First-principles data

crystal & symmetry & system & functional & remark & result & expt. \\
\hline
B$_{4}$As$_{3}$N & P-43m, No. 215 & - & r²SCAN & - & ν$_{H}$ 0.146; Vickers hardness (empirical model) 23.66 GPa; longitudinal wave velocity of the polycrystalline aggregate 8.634 km s⁻¹; aggregate shear-wave velocity V$_{S}$ 5.558 km s⁻¹; Debye temperature from elastic wave velocities 804.0 K & - \\
TaMo2W3Al2 & C2 & - & rev-vdW-DF2 & - & density of states within about 0.2 eV of the Fermi energy 0.311 states/eV per atom & - \\
CdTe & P-3m1, No. 164 & - & r²SCAN+D3(BJ) & - & CBM effective mass 0.16 m_0 & CdTe (F-43m): electron mass 0.1 m_e (298 K) \\
Cu$_{3}$VO$_{4}$ & P-3m1, No. 164 & at the lattice parameters of Cu$_{3}$PO$_{4}$ & rev-vdW-DF2 & doubtful & m$_{h}$* (harmonic average over directions) 2.368 m_0 & - \\
ordered Mg$_{0.5}$Cd$_{0.5}$Se & P-4m2, No. 115 & - & PBEsol & - & B$_{0}$ 50 GPa & - \\
MoRu$_{6}$Co & Cmm2, No. 35 & - & MACE-MPA-0 (machine-learned potential) & - & lowest optical phonon frequency at Γ (imaginary shown as negative) 113.4 1/cm & - \\
NiTiO$_{3}$ & R3, No. 146 & - & HSE06 & - & calculated E$_{g}$ 2.93 eV & - \\
MnP-type PdGe & Pnma & - & optB88-vdW & - & density of states within about 0.2 eV of the Fermi energy 0.256 states/eV per atom & - \\
MgIn$_{2}$S$_{3}$ & P-3m1, No. 164 & - & r²SCAN & - & ΔE$_{f}$ -0.87 eV atom⁻¹ & - \\
Pb$_{2}$Hg$_{3}$SnS$_{6}$ & P3m1, No. 156 & - & LDA & - & ΔE$_{f}$ -0.40 eV atom⁻¹ & - \\
ScMnBr$_{5}$ & C2/c, No. 15 & - & r²SCAN & - & ΔE$_{f}$ -1.70 eV atom⁻¹ & - \\
Ag2FeCuAs2O8 & P-4 & - & PBEsol+SOC & - & density of states within about 0.4 eV of the Fermi energy 0.329 states/eV per atom; largest on-site spin moment 3.661 μ_B; maximum magnitude of the site-projected orbital moment 0.016 μ_B & - \\
As$_{2}$SeTe$_{2}$ & R-3m, No. 166 & - & HSE06 & - & calculated E$_{g}$ 0.80 eV & As2SeTe2 (amorphous): optical gap 1.2 eV (absorption gap extrapolated to 0 K) \\
LaNiRhSn$_{2}$ & P4/nmm, No. 129 & - & PET-OMat-S (machine-learned potential) & without LO-TO splitting & highest optical phonon frequency at Γ 224 1/cm & - \\
PbSnS2 & Amm2 & - & r²SCAN+rVV10 & - & CBM effective mass 0.22 m_0 & - \\
C$_{2}$H$_{6}$Cl$_{5}$TaS & Cmc2$_{1}$, No. 36 & - & LDA & - & m$_{h}$* (harmonic average over directions) 6.825 m_0 & - \\
2H-WSe$_{2}$ & P6$_{3}$/mmc, No. 194 & +3.38% [11-20]/[1-100] shear strain & RS-DDH & - & calculated E$_{g}$ 1.39 eV & unstrained WSe2 (2H, P63/mmc): band gap 1.3 eV (time-resolved ARPES) \\
Pd$_{9}$Ni$_{2}$Se & P4/mmm, No. 123 & - & MACE-MPA-0 (machine-learned potential) & - & B$_{0}$ 144 GPa & - \\
SiN2 & Pa-3 & -2.4% uniaxial strain along [001] & HSE06+BSE & - & n$_{BSE}$(589 nm) 2.324 & - \\
zircon-type ScVO$_{4}$ & I4$_{1}$/amd, No. 141 & uniaxial strain ε = -3.6% along [001] & HSE06 & - & average volume per atom 11.6 Å³/atom & unstrained ScVO4 (I41/amd): volume 11.72 Å³/atom (diffraction) \\
tetragonal AgInS$_{2}$ & - & uniaxial strain ε = -0.5% along [110] & HSE06 & - & calculated minimum vertical band gap 1.552 eV; m$_{h}$* (harmonic average over directions) 0.438 m_0 & unstrained AgInS2 (chalcopyrite, I-42d): band gap 1.9 eV \\
Y$_{4}$PtGa$_{3}$ & Imm2, No. 44 & pressurized to 1 GPa & r²SCAN & - & density of states within about 0.2 eV of the Fermi energy 0.612 states/eV per atom & - \\
GaAlP2 & Cm & - & r²SCAN & - & ΔE$_{f}$ -0.62 eV atom⁻¹ & - \\
Ti$_{3}$Nb$_{3}$Ge$_{4}$ & Amm2, No. 38 & - & LAK & - & density of states within about 0.2 eV of the Fermi energy 0.344 states/eV per atom & - \\